At the r2SCANh level, Ga5AlN6 (space group No. 146) shows a theoretical largest gap near E_F of 3.235 eV and a theoretical E_gap (HOMO-LUMO) of 3.235 eV. At the DFT-PBE level, Cd3Hg3S3Te2Se (space group P31m) shows a D_calc of 6.269 g/cm³, an average distance from each atom to its closest neighbor of 2.648 Å, a unit-cell edge length a of 7.614 Å, a c of 7.224 Å, an average bond length from Se to its 4 closest atoms of 2.687 Å and an average bond length from Te to its 4 closest atoms of 2.829 Å. At the WC level, Ti substituting for V in TaVO5 (space group Pnma) (1 in 4) (remark: doubtful) shows a net magnetic moment of the simulation cell (spin only) of 0.186 Bohr magnetons and a largest local magnetic moment (spin contribution) of 0.051 Bohr magnetons. At the DFT-PBE level, Te substituting for Sb (next to 3 Ga and 1 In) in InGa2PSb2 (space group P3m1) (1 in 8) shows a D(E) averaged from about 0.4 eV below to about 0.4 eV above E_F of 0.147 states/eV per atom. At the DFT-PBEsol level, the CaMnFeAs2 (1 0 0) surface (space group No. 119) (3.8 Å film) shows a surface energy σ of 1.2 J m-2. At the PW91 level, a (0001) film of Fe3Co2 (about 8 Å thick ({111} on the underlying cubic axes), with Pd for the outermost Co) shows a theoretical band-gap energy of 0.0 eV. According to DFT (LDA), a neutral interstitial C atom (C_i) in TaWMo2N4 (space group No. 156) (32-atom cell, from the pure elements) (remark: doubtful: it includes the strain energy of another functional's geometry) has a formation energy E_f of 4.1 eV. At the DFT-PBE level, a neutral C vacancy defect (Vac_C) in Ti4CN3 (space group No. 65) (32-atom cell) shows a mean outward displacement of first-shell atoms from the defect site of 0.102 Å and a largest displacement magnitude among host-lattice atoms of 0.132 Å. At the DFT (r2SCAN) level, Si substituting for P (site 3 of 5) in In2GaAl2P5 (space group Cm) (1 in 15) shows a substitution energy E_sub of 2.1 eV. According to SevenNet-0 (machine-learned potential), hexagonal barium vanadium trisulfide (space group No. 194) has a ΔH_f of -1.4 eV per atom. At the DFT-PBE level, ScTiN2 (space group No. 123) shows a D_calc of 4.790 g/cm³, an average distance from each atom to its closest neighbor of 2.184 Å, an average bond length from Sc to its 6 closest atoms of 2.188 Å and an average bond length from Ti to its 6 closest atoms of 2.188 Å. According to DFT (r2SCAN), In2Ga2AlPAs4 (space group No. 8) has a ΔH_f of -0.5 eV per atom. According to SevenNet-l3i5 (machine-learned potential), Ta2NbCo3Ge2Si (space group No. 38) has a polycrystalline shear modulus in the Voigt-Reuss-Hill approximation of 68.24 GPa, an E_Hill of 184.3 GPa, a highest Γ-point phonon frequency of the simulation cell of 415.3 cm-1 and a mixing enthalpy with respect to P-62m Nb3Co3Ge2Si and P-62m Ta3Co3Ge2Si of -1.419 meV atom⁻¹. As measured, La (P63/mmc) has a work function of 3.5 eV (photoelectric measurement). According to WC+SOC, the fcc lanthanum metal (0 0 1) surface (space group No. 225) (7.7 Å film) has an E_vac − E_F of 2.9 eV. According to DFT-PBEsol, the (11-20) surface of MnCo (space group P-6m2) (6.1 Å film) (remark: doubtful) has an E_vac − E_F of 4.2 eV. At the DFT (r2SCAN) level, Se substituting for Sb (next to 1 Ga and 3 In) in In2GaAsSb2 (space group P3m1) (1 in 8) shows a unit-cell edge length a of 4.440 Å, a c of 10.81 Å, an average of the 4 shortest interatomic distances from the doping site of 2.727 Å and a change in cell volume per atom of -0.467 %. At the DFT-PBEsol level, In substituting for Mg (16-fold site) in Mg16ScAl12 (space group I-43m) (1 in 16) shows a substitution energy E_sub of 0.1 eV. According to DFT-PBEsol, Ni substituting for Mn (site 2 of 2) in NaLiMn2O4 (space group Pmm2) (25% Ni) has a net magnetic moment of the simulation cell (spin only) of 11 Bohr magnetons and a largest local magnetic moment (spin contribution) of 3.575 Bohr magnetons. At the DFT-PBE level, substitutional Se on the As site (Se_As) in Al4P2AsSb (space group No. 6) (1 in 4) (remark: doubtful) shows a substitution energy E_sub of 0.2 eV. In experiments on bulk Ga2O3 (α (corundum), R-3c), the smallest direct gap is 5.3 eV. At the HSE06@PBE level, the corundum-type gallium sesquioxide (10-11) surface (8.3 Å film) shows a theoretical direct gap E_g,dir of 3.678 eV. According to PBE+D3(BJ), a neutral Ti-on-Mo antisite defect (Ti_Mo) in TiMoS2Se2 (space group No. 156) (24-atom cell, from the pure elements) has a formation energy E_f of -0.4 eV. At the DFT-PBE level, a film, in (111) orientation, of LiZn (about 11 Å thick, with Cu for the outermost Li) shows a D(E) averaged from about 0.2 eV below to about 0.2 eV above E_F of 0.379 states/eV per atom. At the WC level, ordered Li2Se0.25S0.75 (space group No. 221) shows a longitudinal acoustic velocity (polycrystalline average) of 6.223 km s⁻¹, a transverse sound velocity v_t of the polycrystalline aggregate of 3.869 km s⁻¹ and a θ_D from the mean sound velocity of 502.0 K. According to WC, PtTe (space group R-3m) has a D(E) averaged from about 0.2 eV below to about 0.2 eV above E_F of 0.479 states/eV per atom and a Fermi velocity averaged over the Fermi surface of 7.600 10⁵ m/s.